Computed values

With r²SCAN+U, we obtain for LiNiO2 (C2/m) a formation energy of -1.50 eV per atom. In experiments on LiNiO2 (R-3m), the formation enthalpy is -593.2 kJ/mol, or -1.537 eV/atom (powder, 298 K, high-temperature oxide melt drop solution calorimetry). With r²SCAN+rVV10, we obtain for Br₆Ca₂Th (P3m1) a formation energy of -2.05 eV per atom.